{"formula": "elemental silicon-I", "case": "defect pair of a substitutional C impurity and a Cr interstitial, charge 0, spin 2, about Cs symmetry, nucleus: Si with 1 C at 1.91 Å and 3 Si at 2.37 to 2.42 Å, 3.8 Å from the atom with the most spin", "xc": "DFT-HSE06", "remark": "the isotropic part lacks core polarization", "²⁹Si A-tensor principal component of least magnitude [MHz]": -6.86, "²⁹Si principal hyperfine coupling constant (intermediate in magnitude) [MHz]": -7.09, "silicon-29 hyperfine interaction along the principal axis of strongest coupling [MHz]": -9.06}
{"formula": "wurtzite-type GaN with scandium substituted on 50% of the cation sites", "case": "(0001) film at +2% biaxial strain, one quasi-random Ga24Sc24N48 cell", "xc": "r2SCAN+rVV10", "effective coordination number around Ga": 4.0, "average bond length of Ga [Å]": 1.976, "effective coordination number around Sc": 4.1, "average bond length of Sc [Å]": 2.110, "effective coordination number around N": 3.9, "average bond length of N [Å]": 2.033}
{"formula": "LaNiC2 (lanthanum nickel dicarbide)", "sg": "Amm2, No. 38", "case": "axes a < b < c", "experimental value": "a = 3.96, b = 4.564, c = 6.203 Å (orthorhombic Amm2, powder XRD, on the paper's own axes)", "xc": "DFT-PBEsol", "unit cell dimension a [Å]": 3.951, "unit-cell parameter b [Å]": 4.524, "unit-cell parameter c [Å]": 6.035}
{"formula": "charge-compensated Gd/Ga co-doped polar orthorhombic Hf0.5Zr0.5O2 (Pca2_1) with Gd on 3.12% and Ga on 3.12% of cation sites and vacancies on 1.56% of O sites", "case": "stress-free, one quasi-random Hf15Zr15GdGaO63 cell, uniform polarization reversal with oxygen crossing the cation planes, through Pbcm", "xc": "DFT-r2SCAN", "remark": "the same calculation in r2SCAN+rVV10 missed its lab check; real films switch at far lower fields", "intrinsic switching field from the maximum slope of the energy path, forward [MV/cm]": 15.6, "intrinsic coercive field for backward switching, from the steepest slope of the energy path [MV/cm]": 15.3}